Calculated properties

PBEsol predicts that a substitutional Ga impurity at the Sb site in Sb<sub>3</sub>Ti<sub>4</sub> [I-43d] (site fraction 1/12) has a lattice constant a of 8.070 Å, a mean distance from the doped site to its 8 nearest neighbours of 2.714 Å and a change in volume per atom of -1.333 %.

PBE predicts that NbVO5 [Cc] has a lattice constant a of 12.44 Å, a lattice constant b of 4.841 Å, a lattice constant c of 5.589 Å and a β of the conventional cell of 103.9 °.

r2SCAN gives thorium hexaboride [Pm-3m] a lattice constant a of 4.108 Å, a density of 7.110 g/cm³, a mean distance to the nearest neighbour of 1.823 Å and a shortest distance between two atoms of 1.624 Å. In experiments on it, a = 4.11 Å (cubic) and the density is 7.09 g/cm³ (cubic, theoretical density).

LDA gives AgAl [P-6m2] (under -0.8% of biaxial strain in the (0001) plane) a lattice constant a of 2.874 Å and a lattice constant c of 4.362 Å.

PBEsol gives a substitutional vanadium impurity at the Nb site in C<sub>3</sub>NbSi<sub>2</sub> [I-4m2] (site fraction 1/5) a lattice constant a of 3.149 Å, a lattice constant c of 13.81 Å, a mean distance from the doped site to its 4 nearest neighbours of 1.982 Å and a change in volume per atom of -1.438 %.

PBE+D3(BJ) gives a substitutional Cl impurity at the Se site in HfS<sub>3</sub>SeZr [P3m1] (site fraction 1/4) a lattice constant a of 3.624 Å, a lattice constant c of 11.81 Å, a mean distance from the doped site to its 3 nearest neighbours of 2.659 Å and a change in volume per atom of -1.034 %.

PBE gives a substitutional N impurity at the O site (next to 1 Hf and 2 Ir) in HfIr<sub>2</sub>NbO<sub>8</sub> [C2/m] (12.5% N substitution) a lattice constant a of 9.418 Å, a lattice constant b of 6.374 Å, a lattice constant c of 4.720 Å, a mean distance from the doped site to its 3 nearest neighbours of 2.031 Å and a change in volume per atom of 0.866 %.

PBEsol predicts that LiMnPd<sub>2</sub> [Fm-3m] has a lattice constant a of 6.012 Å.

PBEsol predicts that ZrTa4C5 [I4/m] has a lattice constant a of 7.078 Å and a lattice constant c of 4.482 Å.

LDA gives Fe2B [I4/mcm] a lattice constant a of 4.944 Å, a lattice constant c of 4.043 Å, a density of 8.235 g/cm³, a mean distance to the nearest neighbour of 2.081 Å and a shortest distance between two atoms of 2.021 Å. Experiment gives it a = 5.109, c = 4.248 Å (CuAl2 type) and a density of 7.3 g/cm³ (tetragonal).

PBE predicts that Al substituting for Si (site 1 of 3) in Si3GeO8 [P1] (1 in 6) has a lattice constant a of 5.044 Å, a lattice constant b of 7.219 Å, a lattice constant c of 7.330 Å, a mean distance from the doped site to its 4 nearest neighbours of 1.747 Å and a change in volume per atom of 2.713 %.

LDA gives stishovite (SiO2) [P42/mnm] a lattice constant a of 4.163 Å and a lattice constant c of 2.673 Å. In experiments on SiO2 (P42/mnm), a = 4.179, c = 2.665 Å (powder).

PBEsol gives NbTa [P2<sub>1</sub>/m] a lattice constant a of 2.835 Å, a lattice constant b of 4.618 Å, a lattice constant c of 5.451 Å, a density of 12.95 g/cm³, a mean distance to the nearest neighbour of 2.817 Å and a β of the conventional cell of 100.1 °.

PBEsol predicts that Al substituting for Hg in K2HgO2 [I4/mmm] (1 in 5) has a lattice constant a of 3.885 Å, a lattice constant c of 13.81 Å, a mean distance from the doped site to its 2 nearest neighbours of 1.693 Å and a change in volume per atom of -1.353 %.

PBE predicts that Fe3N [P6322] has a lattice constant a of 4.656 Å and a lattice constant c of 4.313 Å. Experimentally, Fe3N (P6322) has a = 4.693, c = 4.371 Å (ε).

PBEsol predicts that Al<sub>2</sub>PtRh [P4/mmm] (at a (001) biaxial strain of -2.25%) has a lattice constant a of 3.020 Å and a lattice constant c of 6.007 Å.

PBEsol predicts that aluminum monoxycarbide [P-6m2] has a lattice constant a of 3.461 Å and a lattice constant c of 4.076 Å.

r2SCAN gives Bi<sub>2</sub>ClO<sub>4</sub>Y [P4/mmm] a lattice constant a of 3.864 Å and a lattice constant c of 8.971 Å. In experiments on Bi2ClO4Y (P4/mmm), a = 3.849, c = 8.885 Å (diffraction).

PBEsol predicts that HfSiC2 [R3m] has a lattice constant a of 3.287 Å and a lattice constant c of 16.72 Å.

r2SCAN predicts that a substitutional Te impurity at the I site in ClI<sub>2</sub>K<sub>3</sub> [P-3m1] (site fraction 1/8) has a lattice constant a of 4.777 Å, a lattice constant c of 12.07 Å, a mean distance from the doped site to its 6 nearest neighbours of 3.536 Å and a change in volume per atom of 0.116 %.

r2SCAN predicts that Ta substituting for Pb in Ba2PbHfO6 [Fm-3m] (1 in 4) has a lattice constant a of 8.447 Å, a mean distance from the doped site to its 6 nearest neighbours of 2.028 Å and a change in volume per atom of 0.033 %.

PBEsol gives a substitutional P impurity at the Ge site (site 6 of 6) in Ge<sub>3</sub>Si<sub>2</sub>Sn [Cm] (8.33% P substitution) a lattice constant a of 17.49 Å, a lattice constant b of 4.060 Å, a lattice constant c of 8.124 Å, a mean distance from the doped site to its 4 nearest neighbours of 2.445 Å and a change in volume per atom of -0.427 %.

PBE gives P substituting for Se (site 3 of 3) in a sheet of Hf2SnS3Se3 (1 in 9) a lattice constant a of 3.678 Å, a lattice constant b of 19.50 Å, a height between the outermost atoms of 3.401 Å, a mean distance from the doped site to its 3 nearest neighbours of 2.542 Å and a change in area per atom of -1.206 %.

PBEsol gives O<sub>4</sub>TiV [Cmmm] a lattice constant a of 6.441 Å, a lattice constant b of 6.502 Å, a lattice constant c of 2.877 Å, a density of 4.488 g/cm³, a mean distance to the nearest neighbour of 1.920 Å and a shortest distance between two atoms of 1.911 Å.